{"compound": "InGaN2", "space_group": "P-4m2", "method": "rev-vdW-DF2", "B_0 [GPa]": 144}
{"compound": "S2TeZn3", "space_group": "P3m1", "method": "r²SCAN", "B_0 [GPa]": 65}
{"compound": "Ag2Cl3K", "space_group": "Immm", "method": "PBEsol", "B_0 [GPa]": 35}
{"compound": "MoTe4W", "space_group": "P-6m2", "method": "LDA", "B_0 [GPa]": 46}
{"compound": "Al3Fe", "space_group": "Pm-3m", "method": "MACE-MPA-0 (machine-learned potential)", "B_0 [GPa]": 128}
{"compound": "orthorhombic GeSe", "method": "LDA", "B_0 [GPa]": 40, "measured": "bulk modulus 37.9 GPa"}
{"compound": "rock-salt InN", "space_group": "Fm-3m", "method": "PET-OMAD-S (machine-learned potential)", "B_0 [GPa]": 172, "measured": "bulk modulus 170 GPa (rocksalt)"}
{"compound": "CsKI2", "space_group": "P-3m1", "method": "PBEsol", "B_0 [GPa]": 12}
{"compound": "zinc-blende CSn", "space_group": "F-43m", "method": "r²SCAN", "B_0 [GPa]": 136}
{"compound": "BGaP2", "space_group": "R3m", "system": "fixed AlBP2 cell", "method": "PET-OMat-S (machine-learned potential)", "B_0 [GPa]": 100}
{"compound": "O6Pb2TiZr", "space_group": "P4/mmm", "method": "MACE-MPA-0 (machine-learned potential)", "B_0 [GPa]": 166, "measured": "PbZr0.5Ti0.5O3 (alloy): bulk modulus 76 GPa (ceramic, sample possibly porous)"}
{"compound": "Cu2Mn2AsPb", "space_group": "P4mm", "method": "SevenNet-l3i5 (machine-learned potential)", "B_0 [GPa]": 71}
{"compound": "C6Si5Sn", "space_group": "R3", "method": "PET-OMat-S (machine-learned potential)", "B_0 [GPa]": 190}
{"compound": "AgNiSn2", "space_group": "P-3m1", "method": "SevenNet-0 (machine-learned potential)", "B_0 [GPa]": 85}
{"compound": "Sb2Te3", "space_group": "R-3m", "method": "LDA", "B_0 [GPa]": 52, "measured": "bulk modulus 44.8 GPa (single crystal)"}
{"compound": "beta-Co", "method": "LDA", "B_0 [GPa]": 261, "measured": "bulk modulus 182 GPa (300 K)"}
{"compound": "HfMnV", "space_group": "Imma", "method": "MACE-MPA-0 (machine-learned potential)", "B_0 [GPa]": 189}
{"compound": "Mg3O4Zn", "space_group": "P2/m", "method": "PBE", "B_0 [GPa]": 153}
{"compound": "NbRu2IrO8", "space_group": "Cmm2", "method": "PET-OMat-S (machine-learned potential)", "B_0 [GPa]": 238}
{"compound": "B2Al3As4Sb", "space_group": "Cm", "method": "PET-OMat-S+D3(BJ) (machine-learned potential)", "B_0 [GPa]": 80}
{"compound": "InPS4", "space_group": "I-4", "method": "PET-OMAD-S (machine-learned potential)", "B_0 [GPa]": 19}
{"compound": "GeIr2Si", "space_group": "P2_1/m", "method": "PET-OMat-S (machine-learned potential)", "B_0 [GPa]": 190}
{"compound": "GaN2Y", "space_group": "P3m1", "method": "LDA", "B_0 [GPa]": 137}
{"compound": "Al2LaMn", "space_group": "P4/mmm", "method": "MACE-MPA-0 (machine-learned potential)", "B_0 [GPa]": 66}